With SevenNet-0 (machine-learned potential), we obtain for Fe$_2$IrNi$_3$B$_6$ (#38) (remark: doubtful: it relaxed to a cell whose proportions differ from the given one's by over 8%; without LO-TO splitting) an ω$_{max}$(Γ) of 796 cm⁻¹.

Calculations on AgBiS2 (R-3m) (+1.2% uniaxial strain along [11-20]) with GGA-PBEsol yield a strain energy of 0.623 meV per atom and a uniaxial stress σ (positive in tension) of 0.802 GPa.

Calculations on CdHg$_3$Zn$_2$O$_6$ (#156) (at 6 GPa) with HSE yield a theoretical band-gap energy of 0.0 eV.

Calculations on GaAl$_3$P$_2$Sb$_2$ (#115) (+2% biaxial strain in the (001) plane) with SevenNet-l3i5 (machine-learned potential) yield a strain energy of 5.083 meV per atom and an average in-plane normal stress (+ tensile, − compressive) of 1.619 GPa.

With PET-OMat-S (machine-learned potential), we obtain for Nb$_3$VC$_2$ (#156) (+2.4% shear strain between [0001] and [11-20]) a strain energy of 1.317 meV per atom and a shear component of the stress tensor of 1.354 GPa.

With GGA-PBEsol, we obtain for VBC (#187) an atomic volume of 8 Å3/atom.

With MACE-MPA-0 (machine-learned potential), we obtain for PbSrHfNbO6 (F-43m) (-1.5% biaxial strain in the (001) plane) a strain energy of 6.694 meV per atom and an average in-plane normal stress (+ tensile, − compressive) of -5.223 GPa.

With DFT-LDA, we obtain for YAgTi2O6 (I-42m) an atomic volume of 11 Å3/atom.

With GGA-PBE, we obtain for Bi2TiAlO6 (P4/mmm) (external pressure of 9 GPa) a unit-cell parameter a of 3.839 Å, a cell length c of 7.645 Å, a crystal density of 8.679 g/cm^3, an average nearest-neighbor distance ⟨d$_{NN}$⟩ of 2.045 Å, a min. Bi–1NN distance of 2.634 Å and a longest Bi–neighbour distance in the first coordination sphere of 2.786 Å.

With GGA-PBE, we obtain for Sc$_3$InAlN$_5$ (#160) a formation enthalpy of -1.3 eV/atom.

With GGA-PBEsol, we obtain for ScTaPd$_6$ (#123) (+3% uniaxial strain along [001]) a unit-cell parameter a of 3.888 Å, a cell length c of 8.098 Å, a crystal density of 11.72 g/cm^3, an average nearest-neighbor distance ⟨d$_{NN}$⟩ of 2.749 Å, a min. Sc–1NN distance of 2.749 Å and a longest Sc–neighbour distance in the first coordination sphere of 2.853 Å.

With r2SCAN+D3(BJ), we obtain for Y2Bi2Se3Te3 (Cm) (-4.5% biaxial strain in the (100) plane, other dimensions held) a strain energy of 42.81 meV per atom and an average in-plane normal stress (+ tensile, − compressive) of -5.302 GPa.

With GGA-PBE, we obtain for Rb$_3$TiF$_7$ (#127) (+0.5% biaxial strain in the (001) plane) a strain energy of -0.068 meV per atom and an average in-plane normal stress (+ tensile, − compressive) of 0.151 GPa.

Calculations on HfZrTi$_2$N$_4$ (#47) with r²SCAN yield an atomic volume of 11 Å3/atom.

Calculations on SnGe$_2$O$_6$ (#21) with GGA-PBE yield a theoretical band-gap energy of 2.6 eV.

Calculations on Co$_8$GeSi$_7$ (#146) with SevenNet-l3i5 (machine-learned potential) yield a formation enthalpy of -0.6 eV/atom.

Calculations on Cu$_4$InBi (#187) (at 4 GPa) with PET-OMat-S (machine-learned potential) yield an atomic volume of 16 Å3/atom.

Calculations on L12 TaIr$_3$ (#221) (+2.25% biaxial strain in the (001) plane, other dimensions held) with GGA-PBEsol yield a lowest Γ-point phonon frequency excluding acoustic modes (imaginary reported as negative) of 106.2 cm⁻¹.

With GGA-PBE, we obtain for Sc2MnS4 (Fd-3m) a net magnetic moment μ of 0.7 Bohr magnetons per atom.

With GGA-PBEsol, we obtain for YRe$_2$SiC (#63) (+3.6% shear strain between [010] and [001]) a density of states within about 0.2 eV of the Fermi energy of 0.412 states/eV per atom, a strain energy of 5.372 meV per atom and a shear component of the stress tensor of 2.963 GPa.

With GGA-PBEsol, we obtain for YSc$_2$InN$_4$ (#166) an average electron effective mass of 0.38 m₀.

Calculations on LuNbP$_2$I$_2$ (#6) (+4.5% biaxial strain in the (100) plane, other dimensions held) with PBE+D3(BJ) (remark: doubtful) yield a hole effective mass (harmonic mean over directions) of 2.014 m₀.

Calculations on Sr$_2$PdAu$_3$Ge$_4$ (#21) with r²SCAN yield a density of states within about 0.4 eV of the Fermi energy of 0.374 states/eV per atom.

With PET-OMat-S (machine-learned potential), we obtain for fluorite-type LuH2 (Fm-3m) (-3% biaxial strain in the (001) plane) an atomic volume of 10 Å3/atom. Experiment gives unstrained LuH2 (Fm-3m) a volume of 10.62 Å³/atom (diffraction).

Calculations on HfSSe (#10) (+1.5% biaxial strain in the (100) plane) with PBE+D3(BJ) yield a unit-cell parameter a of 5.906 Å, a b lattice parameter of 3.717 Å, a cell length c of 6.422 Å, a crystal density of 6.822 g/cm^3, an average nearest-neighbor distance ⟨d$_{NN}$⟩ of 2.596 Å and a min. S–1NN distance of 2.555 Å.

Calculations on SnSi$_3$O$_8$ (#5) (at 9 GPa) with GGA-PBEsol yield a longest Si–neighbour distance in the first coordination sphere of 1.644 Å and a change in cell volume of -27.95 %.

Calculations on PdSeS (#29) with PET-OMAD-S (machine-learned potential) (remark: doubtful: it includes the strain energy of another functional's geometry) yield a formation enthalpy of -0.3 eV/atom.

With MACE-MPA-0 (machine-learned potential), we obtain for rock salt cadmium sulfide (#225) a formation enthalpy of -0.5 eV/atom. In experiments on CdS (α, wurtzite, P63mc), the formation enthalpy is -34.5 kcal/mol (298 K).

With PBE+D3(BJ), we obtain for ReSTe (#186) a density of states within about 0.2 eV of the Fermi energy of 0.776 states/eV per atom.

Calculations on 4H-zinc sulfide (+1.6% biaxial strain in the (0001) plane) with GGA-PBEsol yield a unit-cell parameter a of 3.847 Å, a cell length c of 12.27 Å, a crystal density of 4.115 g/cm^3, an average nearest-neighbor distance ⟨d$_{NN}$⟩ of 2.328 Å, a min. S–1NN distance of 2.325 Å and a longest S–neighbour distance in the first coordination sphere of 2.342 Å. In experiments on unstrained ZnS (4H, P63mc), a = 3.82, c = 12.48 Å. In experiments on unstrained ZnS (phase not stated), the density is 4.1 g/cm³ (Ag-activated scintillator).

With GGA-PBEsol, we obtain for Pd$_4$GeSi (#12) (-1.2% biaxial strain in the (001) plane) an atomic volume of 15 Å3/atom.

Calculations on AuBiTe$_2$ (#160) with GGA-PBE (remark: doubtful: it includes the strain energy of another functional's geometry) yield a formation enthalpy of 0.0 eV/atom.